Computed values

compound & symmetry & system & method & remark & result & expt. \\
\hline
Ba$_{3}$SSe$_{2}$ & Immm & - & r²SCAN & without LO-TO splitting & highest-frequency Γ mode without LO–TO splitting 179 cm-1 & - \\
LaRhSi$_{3}$ & I4mm & - & HSE & - & formation energy per atom -0.96 eV/atom & - \\
ZrVGe & P4/nmm & - & GGA-PBEsol & - & formation energy per atom -0.74 eV/atom & - \\
Ag$_{2}$Li$_{2}$SrP$_{2}$ & R$\bar{3}$m & - & MACE-MPA-0 (machine-learned potential) & - & c$_{44}$ 25.25 GPa; Poisson's ratio from the Hill-averaged bulk and shear moduli 0.266; isotropic aggregate V$_{P}$ 4.513 km/s; S-wave velocity of the polycrystalline material 2.549 km/s; Debye temperature from elastic wave velocities 317.0 K & - \\
CsVTe$_{2}$ & C2/c & - & PBEsol+DMFT & - & largest paramagnetic-state d-shell local moment at long times 1.755 Bohr magnetons; largest instantaneous d-shell moment m$_{inst}$ 2.431 Bohr magnetons & - \\
AgIn$_{2}$BiS$_{2}$ & I$\bar{4}$m2 & - & rMGGAC & - & DOS within ~0.2 eV of E$_{F}$ 0.107 states/eV per atom & - \\
Na4AgF4Br & Cm & - & PET-MAD-S 1.6 (machine-learned potential) & - & formation energy per atom -2.31 eV/atom & - \\
Se$_{4}$O$_{9}$ & R$\bar{3}$ & - & optB88-vdW & - & V/N 12.7 Å3/atom & - \\
Hf2Ru3Sn & P-3m1 & - & HSE & - & V/N 16.5 Å3/atom & - \\
RbNiBiF$_{6}$ & P3 & - & GGA-PBEsol & - & bulk elastic modulus 19 GPa & - \\
ordered Ge$_{0.25}$Si$_{0.75}$ & R$\bar{3}$ & +1% biaxial strain parallel to (0001), zero out-of-plane strain & Tersoff (force field) & - & E(ε) − E(0) 2.359 meV/atom; half-trace of the in-plane stress tensor (compression negative) 1.947 GPa & - \\
Ru$_{2}$CuAl$_{3}$ & Cmmm & 5 GPa & r2SCAN+SOC & - & DOS within ~0.2 eV of E$_{F}$ 0.288 states/eV per atom & - \\
Sc$_{2}$ZnO$_{4}$ & R3m & 12 GPa & GGA-PBEsol & without LO-TO splitting & highest-frequency Γ mode without LO–TO splitting 721 cm-1 & - \\
Cd$_{2}$MgZn$_{3}$Te$_{6}$ & P1 & - & GW (G₀W₀@r2SCAN) & - & calculated band gap 2.29 eV & - \\
MgZnO2 & P-4m2 & -3% biaxial strain in the (001) plane & GGA-PBEsol & - & V/N 11.6 Å3/atom & - \\
CaF2-type nickel disilicide & - & - & DFT-LDA & - & DOS within ~0.2 eV of E$_{F}$ 0.294 states/eV per atom; average Fermi velocity 6.675 10⁵ m/s; polarization-averaged intraband plasma energy 5.642 eV; direction-averaged ρλ 12.52 10⁻¹⁶ Ω m² & plasma energy 4.6 eV \\
hexagonal Pd2Ge & P-62m & +5.4% shear strain between [0001] and [11-20] & r²SCAN & without LO-TO splitting & highest-frequency Γ mode without LO–TO splitting 250 cm-1 & - \\
Ca$_{4}$N$_{2}$HBr & R$\bar{3}$m & - & GGA-PBEsol & - & CBM effective mass 0.76 m₀ & - \\
MgTa$_{2}$C & R$\bar{3}$m & - & HSE & - & calculated band gap 0.00 eV & - \\
TaSiSb & P4/nmm & - & GGA-PBEsol & - & bulk elastic modulus 151 GPa & - \\
In2Ga2P3Bi & Cmm2 & - & AK13 & - & CBM effective mass 0.07 m₀ & - \\
Cd4Hg2S3Se3 & Cm & - & PET-OMAD-S (machine-learned potential) & - & Debye temperature from elastic wave velocities 174.6 K & - \\
BaCu$_{2}$Si & Pmmn & - & SevenNet-l3i5 (machine-learned potential) & without LO-TO splitting & highest-frequency Γ mode without LO–TO splitting 329 cm-1 & - \\
Zn$_{6}$HfO$_{8}$ & Fm$\bar{3}$m & - & MACE-MPA-0 (machine-learned potential) & - & V/N 11.2 Å3/atom & - \\